First-principles data

Bi4O4S3 [Amm2] was studied in HSE06 (remark: doubtful), where its me* equals 0.46 m_e.

MoPt2-type Pt2W ((001) in-plane biaxial strain of +1%) was studied in OFR2, where its N(E) within ~0.2 eV of EF equals 0.563 states/eV per atom, its avg. Fermi velocity vF equals 5.545 10⁵ m/s, its total energy per atom referenced to zero strain equals 5.683 meV per atom and its ⟨σ∥⟩ (tension positive) equals 5.984 GPa.

Within r2SCAN+rVV10+SOC, Hf2O8TiZr [I-42m] is found to have a calculated smallest direct gap of 4.050 eV.

Within PBEsol, cubic rhenium(VI) oxide (uniaxially strained by +0.5% along [111]) is found to have a V/N of 13.2 Å^3/atom. When unstrained ReO3 (Pm-3m) is measured, the volume is 13.02 Å³/atom (diffraction).